| Crystal | Symmetry | Case | experiment | Functional | Remark | Volume per atom [Å³ per atom] |
|---|---|---|---|---|---|---|
| rhombohedral In3ScO6 | R-3 | - | - | GGA-PBEsol | - | 12.7 |
| monoclinic TaNb2Mo3 | P2/m | -1.5% biaxial strain parallel to (001) | - | PET-MAD-S 1.6 (machine-learned potential) | - | 16.6 |
| rhombohedral Bi2RuTiO6 | R-3m | pressurized to 1.5 GPa | - | GGA-PBEsol | - | 12.3 |
| monoclinic Pd4Cu3Sn2 | C2/m | +1% biaxial strain parallel to (100) | - | GGA-PBEsol | - | 14.9 |
| orthorhombic IrCo6Pt5 | Cmmm | - | - | r²SCAN | - | 13.3 |
| tetragonal HfTiPt9In | I4/mmm | pressurized to 2 GPa | - | r²SCAN | - | 15.7 |
| triclinic C16H10O4S10 | P-1 | - | volume 13.41 Å³/atom (110 K, diffraction) | r²SCAN+D3(BJ) | - | 13.3 |
| trigonal MgSnZnSe3 | P3m1 | - | - | rMS-RPBEl | - | 22.5 |
| orthorhombic CoNi4Au3 | Cmmm | - | - | PET-OMat-S (machine-learned potential) | - | 13.5 |
| Hf3Sc3Ru4Ir2 | P4/mmm | - | - | HSE | - | 16.6 |
| Ge2Te3 | P-31m | +1.5% uniaxial strain along [0001] | - | r²SCAN+rVV10 | - | 29.9 |
| tetragonal NaCuPS4 | I-4 | - | - | WC | doubtful | 22.0 |
| orthorhombic lithium metasilicate (Li2SiO3) | Cmc21 | ε_[010] = +3.6%, uniaxial | unstrained Li2SiO3 (Cmc21): volume 9.84 Å³/atom (diffraction) | GGA-PBEsol | - | 10.0 |
| tetragonal ErZrBi | P4/nmm | pressurized to 1.5 GPa | - | SevenNet-0 (machine-learned potential) | - | 26.0 |
| trigonal Hf2Ni3CuAl2 | P3m1 | pressurized to 6 GPa | - | r²SCAN | - | 13.9 |
| orthorhombic PdSn3 | Cmce | - | volume 22.45 Å³/atom (diffraction) | r²SCAN | - | 23.0 |
| tetragonal ZrCdMg2 | P4/mmm | - | - | BEEF-vdW | - | 21.8 |
| Fr3RbCu4 | Pmmm | +0.5% biaxial strain in the (001) plane | - | r²SCAN | - | 40.3 |
| CaAg6Sn2 | P4/mmm | - | - | DFT-LDA | - | 20.0 |
| orthorhombic strontium indate (SrIn2O4) | Ama2 | +0.75% biaxial strain parallel to (001) | unstrained SrIn2O4 (Pnma): volume 13.10 Å³/atom (diffraction) | GGA-PBEsol | - | 17.5 |
| rhombohedral InAl3BAs5 | R3m | - | - | mBEEF | - | 22.1 |
| orthorhombic Ba3ZrTi2O9 | Amm2 | pressurized to 12 GPa | - | GGA-PBEsol | - | 12.4 |
| orthorhombic SrAg2GeS4 | Pmn21 | -1.5% biaxial strain parallel to (100) | - | PET-OMat-S+D3(BJ) (machine-learned potential) | doubtful: it relaxed to a cell whose proportions differ from the given one's by over 8% | 22.8 |
| Mo3Rh4Co | Cmm2 | - | - | r²SCAN+rVV10 | - | 13.9 |